vdW-DF2 run on TiTa2 (space group P-3m1), (0001) surface, 14.1 Å film (remark: doubtful: it includes the strain energy of another functional's geometry) finished: surface energy per unit area = 2.50 J m⁻²
PBE+D3(BJ) run on Pt3Se4Te2 (space group P3m1), Bi substituting for Pt (site 2 of 3), 1 in 12 finished: density of electronic states g(E) within roughly 0.4 eV on either side of the Fermi level = 0.327 states/eV per atom
LDA run on 6H-CdI2 (space group P-3m1), 2D sheet, 1L finished: ionisation energy = 6.30 eV
MACE-MPA-0 (machine-learned potential) run on BaSi (space group Cmcm) finished: E_form = -0.43 eV per atom [expt.: formation enthalpy = -100.2 kJ/mol (powder, Knudsen effusion vapour pressures)]